Computed values

Au₃Cu (Pm3̄m) by SCAN -> theoretical band gap 0.00 eV; vs expt.: band gap = 0 eV (ordered L1_2, metallic, no gap)
wurtzite GaAs (P63mc) by HSE06@PBE -> theoretical band gap 0.75 eV; vs expt.: GaAs (F-43m): band gap = 1.4 eV (300 K)
MgCd₂Zn₃S₃Se₃ (P31m) by DFT (PBE) -> theoretical band gap 0.97 eV
ordered GeS₀.₅Se₀.₅ (Pmc2₁) by rev-vdW-DF2 -> theoretical band gap 0.91 eV; vs expt.: GeS0.5Se0.5 (alloy, Pnma): band gap = 1.28 eV (optical absorption)
AlN (F-43m), (110) surface, 9.3 Å film by PBEsol+D3(BJ) -> theoretical band gap 2.64 eV; vs expt.: bulk AlN (zincblende, F-43m): band gap = 5.4 eV (indirect)
Cu3Au-type Ag₃Au, (1 1 1)-oriented surface, thickness t = 4.7 Å by DFT (PBE) -> theoretical band gap 0.00 eV
SnGeSi₄ (Imm2), (0 1 0)-oriented surface, H-terminated 12.0 Å slab by DFT-LDA -> theoretical band gap 0.49 eV
ordered Sc₀.₂₅Ga₀.₅Al₀.₂₅N (P3m1) by mBJ -> theoretical band gap 3.76 eV
NaBiAsBr (R3m), two-dimensional (2D) nanosheet, 1L by HSEsol -> theoretical band gap 0.87 eV
ordered WS₁.₅Te₀.₅ (Pmn2₁) by HSE06@PBE -> theoretical band gap 1.12 eV
ordered AlAs₀.₅Sb₀.₅ (R3m), (112̄0)-oriented surface, thickness t = 6.3 Å by PBE0@PBE -> theoretical band gap 1.23 eV
In2Te5 (I4/m) by GW (G0W0@PBE) -> theoretical band gap 1.22 eV